HSE06 run on orthorhombic Ni2MoWGe4Si4 (space group #21) finished: calculated band gap = 0.00 eV
vdW-DF3-opt1 run on orthorhombic ZnHg3Se2Te2 (space group #35), at the lattice parameters of CdHg3Se2Te2 finished: calculated band gap = 0.00 eV
PET-MAD-S 1.6 (machine-learned potential) run on tetragonal ordered Sn2.5Ge0.5C2 (space group #119) finished: enthalpy of formation = 0.69 eV atom⁻¹
r2SCAN+SOC run on rhombohedral SnSi8C (space group #160) finished: DOS within ~0.2 eV of EF = 0.097 states/eV per atom
HSE06 run on AgIn2AsSe2 (space group I-4m2) finished: calculated minimum vertical band gap = 0.571 eV
r²SCAN run on tetragonal Nb8CuAg3 (space group #107) finished: longitudinal acoustic velocity (polycrystalline average) = 4.728 km/s, isotropic aggregate VS = 1.773 km/s, Debye characteristic temperature from elastic data = 231.2 K
PBEsol run on alpha-ThSi2-type lanthanum digermanide (space group #141) finished: ρ0 × λ (∥ c) = 14.37 10⁻¹⁶ Ω m²
PBEsol run on rhombohedral Mg2HfTiO6 (space group #146), uniaxial strain ∥ [0001]: +0.75% finished: ε(0) = 22.0
LDA run on Ni2RhAl (space group P4/mmm) finished: net spin moment = 0.00 μB per atom
HSE06 run on tetragonal BaPt2Zn2 (space group #139), at 3 gigapascals finished: DOS within ~0.2 eV of EF = 0.274 states/eV per atom
LDA run on rhombohedral bismuth ferrite (space group #161), (10-10) in-plane biaxial strain of +2%, no out-of-plane cell relaxation finished: calculated minimum vertical band gap = 1.024 eV
PET-OMat-S (machine-learned potential) run on hexagonal Hf4C2SbTe (space group #187) finished: K0 = 143 GPa
r²SCAN run on InGa3AsBi3 (space group Amm2), +0.5% biaxial strain in the (001) plane finished: lowest zone-center optical phonon frequency (negative if imaginary) = 30.95 cm^-1
B3PW91 run on stannite Ag2CdGeSe4 (space group I-42m) finished: calculated minimum vertical band gap = 1.119 eV
HSE06 run on cubic Lu3GaC (space group #221) finished: lowest zone-center optical phonon frequency (negative if imaginary) = 81.95 cm^-1
HSE06 run on CsRb2Ir3Te6 (space group Cm) finished: mean distance between the tellurium site and the 3 closest atoms = 2.692 Å
B1WC run on AgAlSiSe4 (space group I-4) finished: calculated band gap = 3.01 eV
PET-OMAD-S (machine-learned potential) run on Ga5BN6 (space group P3m1) finished: lowest zone-center optical phonon frequency (negative if imaginary) = 73.24 cm^-1
PBEsol run on tetragonal TaW4 (space group #139) finished: C33 = 498.0 GPa, C44 = 134.2 GPa, direction-averaged Drude plasma frequency = 6.139 eV, free-carrier plasma energy in the ab plane = 6.206 eV, c-axis unscreened plasma energy = 6.002 eV, directionally averaged resistivity–mean free path product = 12.13 10⁻¹⁶ Ω m²
HSE06 run on monoclinic GaB3As2BiSb (space group #8) finished: enthalpy of formation = 0.40 eV atom⁻¹
Stillinger-Weber (force field) run on hexagonal Zn3STe2 (space group #186) finished: K0 = 83 GPa
PBEsol run on trigonal CuAg (space group #164) finished: DOS within ~0.2 eV of EF = 0.301 states/eV per atom, GH = 40.49 GPa, Young's modulus (Voigt–Reuss–Hill average) = 110.4 GPa, C11 = 196.9 GPa, C12 = 120.5 GPa, C13 = 90.15 GPa
PBEsol run on In4AlN5 (space group I-4m2) finished: enthalpy of formation = -0.24 eV atom⁻¹
PET-OMat-S+D3(BJ) (machine-learned potential) run on rhombohedral B7NSb6 (space group #146) finished: enthalpy of formation = 0.39 eV atom⁻¹
N12-SX run on hexagonal CaAlBiO (space group #186) finished: calculated band gap = 1.60 eV
LDA run on tetragonal CaCuO2 (space group #123) finished: DOS within ~0.2 eV of EF = 0.170 states/eV per atom, mean magnitude of the group velocity on the Fermi surface = 6.810 10⁵ m/s
PBEsol run on orthorhombic RaMg2SeS2 (space group #71) finished: average volume per atom = 24.3 Å³ per atom
PBEsol+DMFT run on Cd2MnSe3 (space group P63mc) (remark: not the ground state) finished: calculated band gap = 1.34 eV
PBEsol run on Sn3Si5 (space group R3m) finished: lowest zone-center optical phonon frequency (negative if imaginary) = 33.99 cm^-1
PBEsol run on pyrochlore Lu2V2O7 (space group #227) finished: lowest zone-center optical phonon frequency (negative if imaginary) = -309.5 cm^-1
HSE06 run on cubic Cs2RbAsF6 (space group #225), uniaxial strain ∥ [110]: +0.8% finished: lowest zone-center optical phonon frequency (negative if imaginary) = -79.02 cm^-1
MACE-MPA-0 (machine-learned potential) run on rhombohedral LaFeO3 (space group R-3c), +1.2% biaxial strain in the (0001) plane finished: average volume per atom = 12.7 Å³ per atom; vs expt.: unstrained LaFeO3 (Pnma): volume = 12.14 Å³/atom (275 K, diffraction)